Calculated properties

| Formula | Symmetry | Case | Method | Remark | Result | measured |
|---|---|---|---|---|---|---|
| Mn₆CO₂ | P-31m | at a pressure of 10 GPa | PBEsol+DMFT | - | long-time d-shell moment in the paramagnet (maximum over sites) 2.457 μB; highest instantaneous on-site magnetic moment of the d electrons 2.986 μB | - |
| Ba-Co-Ni compound BaCo₃Ni₂ | P6/mmm | in the unit cell of BaRh₃Ni₂ | DFT-HSE06 | - | theoretical band gap 0.00 eV | - |
| In2Al4As3Sb3 | P3m1 | - | vdW-DF2 | without LO-TO splitting | ω_max(Γ) 317 cm⁻¹ | - |
| 3C-silicon carbide | - | (111) biaxial strain, ε = -1% | AM05 | - | volume per atom 10.1 A^3/atom | unstrained SiC (F-43m): volume = 10.35 Å³/atom (diffraction) |
| UGe₂ (uranium digermanide) | Cmmm | - | DFT-HSE06 | - | net magnetization 0.64 Bohr magnetons per atom | saturation moment per atom = 0.48 μB (magnetic measurement) |
| W₂ZrSeS₅ | Cm | in the unit cell of ZrHf₂SeS₅ | rev-vdW-DF2 | - | density of electronic states g(E) within roughly 0.2 eV on either side of the Fermi level 0.749 states/eV per atom | - |
| AlIn₃N₃Sb | P3m1 | - | r²SCAN+rVV10 | - | cell parameter a 3.332 angstrom; c 14.97 angstrom; crystallographic density D_x 6.175 g/cm^3; average nearest-neighbor distance ⟨d_NN⟩ 2.141 angstrom | - |
| AuCoS₂ (gold cobalt sulfide) | R-3m | - | DFT (LDA) | - | heat of formation -0.52 eV atom⁻¹ | - |